Simulation summary

compound & space group & functional & result & experiment \\
\hline
2H delafossite silver aluminate & - & r²SCANh & cell volume per atom 10.9 Å³ per atom & volume = 11.09 Å³/atom (diffraction) \\
ordered Sc0.5Al0.5N & Pna21 & r²SCAN & formation energy -1.73 eV atom⁻¹ & - \\